Compound  Symmetry  System  Theory  Remark  Net moment [μB per atom]  lab value
Zn3CoN  P4/mmm  -  TM  -  0.15  -
trigonal VInSbF₆  P3  (0001) plane strained biaxially by +2%  DFT-LDA  -  0.33  -
tetragonal Ti₃Cu₄  I4/mmm  +2% biaxial strain parallel to (001), zero out-of-plane strain  r2SCAN+D3(BJ)-ATM  -  0.06  -
trigonal HfFeS₂  P3̄1m  -  AM05  not the ground state  0.60  -
cubic CrFeCoSi  F4̄3m  -  BLYP  -  0.75  CrFeCoSi (alloy, Fm-3m): saturation moment per atom = 0.705 μB (saturation magnetization)
hexagonal PrPt₅  P6/mmm  -  r2SCAN-L  -  0.35  -
LiFeSn2O6  R3  -  HSE06 hybrid DFT  not the ground state  0.50  -
rhombohedral Na₂CoO₂  R3̄m  -  vdW-DF-cx  -  0.68  -